First-principles data

crystal	space group	experiment	method	theoretical band gap [eV]
scheelite LuNbO$_4$	I4$_1$/a	-	DFT-r2SCAN	4.2
K$_2$ZnTe$_2$	Ibam	band gap 3.0 eV (powder, optical)	r2SCAN+rVV10	2.3